DFT results

BaCu2Sn2 in I4/mmm
functional: DFT-r2SCAN
net magnetic moment μ: 0.0 μ_B/atom

inverse Heusler Mn2CoSi
functional: DFT-r2SCAN
cell volume per atom: 11 Å^3/atom

chalcopyrite AgGaS2 in I-42d
functional: r²SCAN+rVV10
cell volume per atom: 21 Å^3/atom
measured: volume 21.30 Å³/atom (diffraction)

vacancy-ordered double perovskite cesium hafnium chloride
functional: r²SCAN+rVV10
E_f: -2.4 eV per atom